DFT (r2SCAN) gives rock salt caesium fluoride (P = 4 GPa) a cell volume per atom of 24 Å^3/atom. When CsF (Fm-3m) at ambient pressure is measured, the volume is 27.11 Å³/atom (diffraction).
WC gives cubic calcium titanium trioxide in Pm3̄m a cell volume per atom of 11 Å^3/atom. In the lab, CaTiO3 (Pnma) shows a volume of 11.18 Å³/atom (298 K, diffraction).
DFT (PBEsol) predicts that Sr2BiNbO6 in Pmm2 has a cell volume per atom of 17 Å^3/atom.
MACE-MPA-0+D3(BJ) (machine-learned potential) gives T2-Al₂MgC₂ in P3̄m1 (+1.2% isotropic strain within the (0001) plane) a cell volume per atom of 11 Å^3/atom. Experiment gives unstrained Al2MgC2 (P-3m1) a volume of 11.49 Å³/atom (298 K, diffraction).
WC gives rhombohedral lunar caustic in R3m a cell volume per atom of 12 Å^3/atom. In experiments on AgNO3 (Pbca), the volume is 12.97 Å³/atom (diffraction).
DFT (PBEsol) gives monoclinic NiWTi₂Si₄ in Pm (+1.2% isotropic strain within the (001) plane) a cell volume per atom of 14 Å^3/atom.
MS2 gives cubic HgNdMgNa in F4̄3m (remark: not the ground state) a cell volume per atom of 27 Å^3/atom.
MACE-MPA-0 (machine-learned potential) predicts that rhombohedral TaTiN₂ in R3̄m has a cell volume per atom of 10 Å^3/atom.
PET-OMat-S (machine-learned potential) predicts that orthorhombic Pb₃NAs in Pnma (remark: doubtful: it relaxed to a cell whose proportions differ from the given one's by over 8%) has a cell volume per atom of 25 Å^3/atom.
vdW-DF-cx predicts that scrutinyite-type tin(IV) oxide (-2.25% strain applied along the [100] axis) has a cell volume per atom of 12 Å^3/atom. As measured, unstrained SnO2 (P42/mnm) has a volume of 11.97 Å³/atom (diffraction).
PW91 predicts that anatase hafnium(IV) oxide has a cell volume per atom of 14 Å^3/atom. Measurements on HfO2 (P21/c) find a volume of 11.53 Å³/atom (diffraction).
DFT (LDA) predicts that simple cubic germanium has a cell volume per atom of 19 Å^3/atom. As measured, Ge (Fd-3m) has a volume of 22.64 Å³/atom (298 K, diffraction).
MACE-MPA-0 (machine-learned potential) gives cubic SrTiO3 in Pm-3m (+1.2% uniaxial strain along [110]) a cell volume per atom of 12 Å^3/atom. When unstrained SrTiO3 (Pm-3m) is measured, the volume is 11.91 Å³/atom (diffraction).
PET-OMat-S (machine-learned potential) gives cubic CdY₂Se₄ in Fd3̄m a cell volume per atom of 29 Å^3/atom.
MACE-MPA-0 (machine-learned potential) predicts that monoclinic AlGa₂BAs₄ in Cm has a cell volume per atom of 21 Å^3/atom.
DFT (PBE) gives tetragonal CaCsIBr₂ in P4/mmm a cell volume per atom of 42 Å^3/atom.
PET-OMAD-S (machine-learned potential) gives trigonal Te₂MoO₉ in P3̄m1 a cell volume per atom of 14 Å^3/atom.
r²SCAN+rVV10 predicts that Ge7Sn in P3m1 (+3% biaxial strain in the (0001) plane) has a cell volume per atom of 25 Å^3/atom.
DFT (PBEsol) gives L12 CoNi3 in Pm-3m a cell volume per atom of 10 Å^3/atom.
DFT (PBE) predicts that rhombohedral In₃YN₄ in R3̄m has a cell volume per atom of 14 Å^3/atom.
r²SCAN+D3(BJ) predicts that trigonal platinum ditelluride in P3̄m1 has a cell volume per atom of 25 Å^3/atom. Measurements on it find a volume of 24.43 Å³/atom (diffraction).
PBE+D3(BJ) gives trigonal Ga₂Au₂SSe₃ in P3m1 a cell volume per atom of 24 Å^3/atom.
PBE+U predicts that trigonal Cr₅Cs₃O₉ in P31m has a cell volume per atom of 27 Å^3/atom.
DFT (PBEsol) predicts that triclinic SnTl₂Se₃ in P1̄ has a cell volume per atom of 29 Å^3/atom. In the lab, SnTl2Se3 (Pnma) shows a volume of 29.10 Å³/atom (diffraction).
Tersoff (force field) predicts that orthorhombic Ge₃Si₁₁ in Imm2 (P = 6 GPa) has a cell volume per atom of 19 Å^3/atom.
DFT (PBEsol) predicts that ScInGa2O6 in R3 (+0.75% biaxial strain in the (0001) plane) has a cell volume per atom of 11 Å^3/atom.
DFT (LDA) gives α-trisilicon tetranitride in P31c (+2.4% isotropic strain within the (0001) plane) a cell volume per atom of 11 Å^3/atom. Experiment gives unstrained Si3N4 (P31c) a volume of 10.49 Å³/atom (diffraction).
PET-OMAD-S (machine-learned potential) gives tetragonal ordered Sc₀.₅Ga₀.₅N in P4/mmm (+0.5% isotropic strain within the (100) plane) a cell volume per atom of 11 Å^3/atom.
DFT (PBEsol) gives rock-salt HfN in Fm-3m (at 4 GPa) a cell volume per atom of 11 Å^3/atom. As measured, HfN (Fm-3m) at ambient pressure has a volume of 11.53 Å³/atom (diffraction).
DFT (PBE) predicts that hexagonal CuCo₂La₃Tm₁₂ in P6̄2m has a cell volume per atom of 28 Å^3/atom.
DFT (PBE) gives In3AlN2Sb2 in Cmm2 (at 3 GPa) a cell volume per atom of 22 Å^3/atom.
PET-OMat-S (machine-learned potential) gives trigonal AlGa₂N₃ in P3m1 (ordering with P3m1 symmetry, 33% of pairs unlike) a cell volume per atom of 11 Å^3/atom.